DFT results

We ran r2SCAN on Cl substituting for O in Ba2DyNbO6 in Fm-3m (16.7% Cl) and found that its density of states within about 0.4 eV of the Fermi level is 0.372 states/eV per atom, its spin polarisation near the Fermi level is -84.53 %, its net spin moment of the cell is 4 μB and its largest spin moment on one atom is 4.624 μB. When the (11-20) surface of In3Ga2As4Sb in R3m (6.4 Å film) is calculated with MS0, the electron affinity is 4.50 eV. When the (11-20) facet of CoNiCu4 in P3m1 (d_slab = 7.5 Å) is calculated with PET-OMat-S (machine-learned potential), the surface energy is 1.93 J/m2. We ran LDA on Ag at the Ni position in L10 NiCu (1 out of 16) and found that its density of states within about 0.4 eV of the Fermi level is 1.486 states/eV per atom. We ran PBEsol on neutral Co on the Mg site (next to 12 Co, 3 Mg and 1 Nb) in Mg3NbCo8 in P3m1 (supercell size: 36 atoms) and found that its density of states within about 0.4 eV of the Fermi level is 1.215 states/eV per atom, its spin polarisation near the Fermi level is -42.89 %, its net spin moment of the cell is 26.83 μB and its largest spin moment on one atom is 1.703 μB. We ran r2SCAN+D3(BJ) on As substituting for S (site 5 of 5) in Sn4S5SeTe2 in Pm (1 in 10) and found that its density of states within about 0.4 eV of the Fermi level is 0.198 states/eV per atom. When O at the N position in antiperovskite Sc3InN in Pm-3m (1 out of 8) is calculated with HSE06, the density of states within about 0.4 eV of the Fermi level is 0.417 states/eV per atom. When Lu2PdCu in Pmc2_1 is calculated with HSE06, the computed band gap is 0.00 eV. We ran HSE06 on Sc2Ag2Cr3WO16 in P-4m2 and found that its energy of formation is -1.81 eV/atom. We ran r2SCAN on ZrTi2Ir in Ama2 and found that its density is 9.253 g/cm³, its mean distance from Ti to its 14 nearest neighbours is 2.985 Å and its mean distance from Zr to its 14 nearest neighbours is 2.998 Å. When Pt at the Ir position (next to 4 Ir, 6 Ta and 2 W) in Ta3WIr4 in Pmmm (1 out of 16) is calculated with MACE-MPA-0 (machine-learned potential), the substitution energy is -0.19 eV. We ran v2-sregTM on the (101) facet of Ti4Ru5Ge in P4/mmm (d_slab = 11.9 Å) and found that its work function is 3.76 eV. We ran PET-OMat-S (machine-learned potential) on the (11-20) facet of Ag3Al in P-6m2 (d_slab = 5.8 Å) and found that its surface energy is 0.86 J/m2. When MnBiVO5 in P1 is calculated with DD-PBE0, the computed widest gap near the Fermi level is 3.361 eV, the computed gap between filled and empty levels is 3.361 eV and the largest spin moment on one atom is 4.343 μB. Measurements on MnBiVO5 (P-1) find a band gap of 1.8 eV (powder, diffuse reflectance). We ran r2SCAN on Ti2V3Fe in R-3m and found that its lattice constant a is 5.029 Å and its lattice constant c is 11.52 Å. We ran r2SCAN on the (010) facet of Sr2Sc2O5 in C2/m (d_slab = 8.2 Å) and found that its ionization energy is 4.44 eV. When neutral interstitial Al in BaAl2S4 in P4/nbm (supercell size: 28 atoms) is calculated with LDA, the computed widest gap near the Fermi level is 2.070 eV and the computed gap between filled and empty levels is 0.079 eV. Measurements on undoped BaAl2S4 (cubic, Pa-3) find a band gap of 4.1 eV. We ran r2SCAN on PdAl4Si in I41/amd and found that its lattice constant a is 5.949 Å and its lattice constant c is 11.78 Å. When Mn6Co5Ga in Cmmm is calculated with r2SCAN, the density of states within about 0.4 eV of the Fermi level is 0.633 states/eV per atom, the spin polarisation near the Fermi level is 22.74 % and the largest spin moment on one atom is 3.369 μB. We ran r2SCAN on Hf substituting for Zr in Sr2ZrAlO6 in Fm-3m (1 in 4) and found that its substitution energy is -0.31 eV. We ran r2SCAN on Au at the Cd position (site 2 of 2) in Cd5HgSe6 in P31m (1 out of 15) (remark: doubtful) and found that its net spin moment of the cell is 0.379 μB and its largest spin moment on one atom is 0.081 μB. We ran r2SCAN on the (100) facet of YCu4Zn2 in I4/mmm (d_slab = 12.7 Å) and found that its work function is 4.15 eV. When Zr at the Hf position in HfSb2 in I4/mcm (1 out of 8) is calculated with HSE06, the density of states within about 0.4 eV of the Fermi level is 0.223 states/eV per atom. We ran r2SCAN on the (110) facet of RhAu8 in I4/mmm (d_slab = 12.1 Å) and found that its mean distance to the nearest neighbour is 2.826 Å, its distance between the film's outermost nuclei is 10.11 Å and its shortest distance between two atoms is 2.800 Å.